Simulation summary

When cubic Pt$_{3}$Rh in Pm-3m, no. 221 is calculated with vdW-DF-C09, the average DOS within approximately ±0.2 eV of the Fermi level is 1.819 states/eV per atom and the mean carrier speed at the Fermi energy is 3.134 10⁵ m/s. We ran r²SCAN+rVV10 on TaRuP in F-43m and found that its average volume per atom is 16 Å3/atom. We ran r²SCAN+D4 on tetragonal CsKRb$_{2}$Ag$_{4}$Te$_{4}$ in I4mm, no. 107 and found that its static k value is 11. We ran DFT-LDA on tetragonal BSi$_{2}$P in I-42d, no. 122 (remark: doubtful: it includes the strain energy of another functional's geometry) and found that its enthalpy of formation is -0.2 eV atom⁻¹. We ran DFT (PBEsol) on trigonal RbPtO$_{6}$Cl in P312, no. 149 and found that its G$_{Hill}$ is 29.95 GPa, its Hill-averaged Young's modulus is 77.96 GPa, its elastic stiffness coefficient c$_{11}$ is 195.1 GPa, its elastic stiffness coefficient c$_{12}$ is 92.33 GPa and its elastic stiffness coefficient c$_{13}$ is 17.96 GPa. We ran DD-r²SCANH+SOC on Ga2Te5 in I4/m (+2.4% uniaxial strain along [001], other dimensions held) and found that its calculated band-gap energy is 1.6 eV. Experiment gives Ga2Te5 (I4/m) a smallest direct gap of 1.36 eV (film, optical absorption corrected for scattering). When ZrSn2S3Se3 in P3m1 (+0.5% biaxial strain in the (0001) plane) is calculated with r²SCAN+D3(BJ)-ATM, the average volume per atom is 25 Å3/atom. We ran DD-r²SCANH+SOC on monoclinic HPbSeCl in C2/m, no. 12 ((001) biaxial strain, ε = +3%) and found that its calculated band-gap energy is 2.8 eV. When In2Al5N4As3 in R3m is calculated with DFT-LDA, the calculated band-gap energy is 0.0 eV. When rhombohedral BiInRb2I6 in R-3, No. 148 (-1.2% biaxial strain parallel to (11-20)) is calculated with r2SCAN meta-GGA, the energy difference ΔE with respect to the unstrained lattice is 0.654 meV per atom and the ⟨σ$_{∥}$⟩ (tension positive) is -0.185 GPa. When monoclinic ZrSc$_{3}$Ag$_{4}$Ga$_{4}$ in C2/m, no. 12 is calculated with PET-OMat-S (machine-learned potential), the enthalpy of formation is -0.4 eV atom⁻¹. When ZnWO4 in I41/a is calculated with DFT (PBEsol), the highest Gamma-point phonon wavenumber of the calculated cell is 872.1 cm-1. When monoclinic ZnGa$_{2}$SeS$_{3}$ in Cm, no. 8 is calculated with r²SCAN+D4, the enthalpy of formation is -0.9 eV atom⁻¹. We ran rev-vdW-DF2 on trigonal Nb$_{4}$S$_{3}$Se$_{5}$ in P3m1, no. 156 and found that its average volume per atom is 21 Å3/atom. When orthorhombic SrAl$_{2}$S$_{2}$Se$_{2}$ in Cccm, no. 66 is calculated with DFT (PBEsol), the enthalpy of formation is -1.4 eV atom⁻¹. When tetragonal CaSn$_{2}$S$_{3}$ in I4/mmm, no. 139 is calculated with r2SCAN meta-GGA (remark: doubtful), the calculated band-gap energy is 0.4 eV. We ran r²SCAN+rVV10 on trigonal SrNiSeO$_{6}$ in P312, no. 149 and found that its enthalpy of formation is -1.5 eV atom⁻¹. We ran PET-OMAD-S (machine-learned potential) on triclinic AlPS$_{2}$Se$_{2}$ in P1, no. 1 (remark: without LO-TO splitting) and found that its top zone-centre optical mode is 515 cm-1. When monoclinic Ag$_{2}$CrInO$_{4}$ in C2/m, no. 12 is calculated with evGW@r²SCAN (remark: not the ground state), the calculated band-gap energy is 2.2 eV. We ran DFT (PBEsol) on trigonal LiTlS in P3m1, no. 156 and found that its average volume per atom is 23 Å3/atom. When wurtzite BP in P63mc (+1.6% uniaxial strain along [11-20], other dimensions held) is calculated with DFT-LDA, the calculated band-gap energy is 0.8 eV. In experiments on unstrained BP (adamantine, F-43m), the band gap is 2.0 eV (300 K). When normal spinel magnesium aluminate ((110) biaxial strain, ε = -2%) is calculated with DSH, the calculated E$_{g}$^dir is 9.198 eV. We ran DFT (PBEsol) on tetragonal TiZr$_{3}$O$_{8}$ in I-42m, no. 121 and found that its minimum optical phonon frequency ω$_{min}$ at the Γ point (imaginary modes negative) is 98.09 cm-1. When tetragonal Co$_{2}$VSi$_{3}$ in P-4m2, no. 115 is calculated with HSE06 hybrid DFT, the minimum optical phonon frequency ω$_{min}$ at the Γ point (imaginary modes negative) is 221.1 cm-1.